formula	symmetry	experimental value	functional	volume [Å³/atom]
α-AlLiO₂	R3̄m, #166	AlLiO2 (P41212): volume = 10.43 Å³/atom (345 K, diffraction)	MACE-MPA-0 (machine-learned potential)	8.3
Al₃Pt₂	P3̄m1, #164	-	MEAM (force field)	16.2
MgGeO₃	C2/m, #12	MgGeO3 (C2/c): volume = 10.88 Å³/atom (293 K, diffraction)	SevenNet-0 (machine-learned potential)	11.3
GeSi₅	P2/m, #10	-	DFT-PBEsol	20.6
TaVNbWO8	Imm2	-	PET-OMat-S (machine-learned potential)	12.1
CuAu-ordered AlGaAs₂	-	-	DFT (LDA)	22.4
Sn₃Ti₂Se₁₀	C2/m, #12	-	PBE+D3(BJ)	23.7
GaIn₂AlAs₄	P4̄2m, #111	-	DFT-PBE	26.5
6H-ZnS	P63mc	ZnS (16-layer polytype, P63mc): volume = 19.78 Å³/atom (diffraction)	PET-MAD-S 1.6+D3(BJ) (machine-learned potential)	19.3
Ag	Im-3m	Ag (Fm-3m): volume = 16.87 Å³/atom (diffraction)	DFT-PBEsol	16.7
Co₃Nb₃Ge₂Si	P6̄2m, #189	-	DFT-PBEsol	13.6
Ni₃Co₃Pd₂Fe	P31m, #157	-	PET-OMat-S (machine-learned potential)	11.9
GaAlSb2	R3m	-	DFT-PBEsol	29.0
LiCl	I4/mmm	LiCl (Fm-3m): volume = 17.00 Å³/atom (diffraction)	PET-OMat-S (machine-learned potential)	17.0
Hf3ZrNb2C3N3	Pm	-	PET-OMat-S (machine-learned potential)	11.9
Ga₇InSe₈	P4̄2m, #111	-	DFT-PBEsol	22.7
InLiO	P4/mmm	-	DFT (LDA)	12.6
Mg5Au	R32	-	PET-MAD-S 1.6 (machine-learned potential)	20.3
Cd3Ag5Zn8	Pm-3m	-	PET-OMat-S (machine-learned potential)	16.9
SnGe2S6	C2	-	DFT-PBEsol	23.9
Ni₃PtPd₂Co₃Fe₃	Pm, #6	-	EAM (force field)	12.1
Sn₂SiGe₃	Cm, #8	-	GFN1-xTB (tight binding)	26.4
AlSc2InN4	P2/m	-	DFT-r2SCAN	11.0
Au₃Na₂KSb₂	R3m, #160	-	PET-MAD-S 1.6 (machine-learned potential)	27.9
GaAlP₂	P4̄m2, #115	-	CHGNet 0.3.0 (machine-learned potential)	20.9
HfO₂	Pbca, #61	volume = 11.04 Å³/atom (diffraction)	DFT-PBEsol	11.4
ZrSi3O8	Fmm2	-	DFT-PBE	20.9
AgLaO₂	R3̄m, #166	-	DFT-PBE	19.8
AlCd₂Pd	Pm, #6	-	DFT-PBEsol	18.3
In₄AgNi₅CoPd	Pmm2, #25	-	SevenNet-0 (machine-learned potential)	16.7
BaPI	Cc, #9	-	PET-OMAD-S (machine-learned potential)	34.3
Mo₂WNbS₈	Cm, #8	-	PBE+D3(BJ)	17.3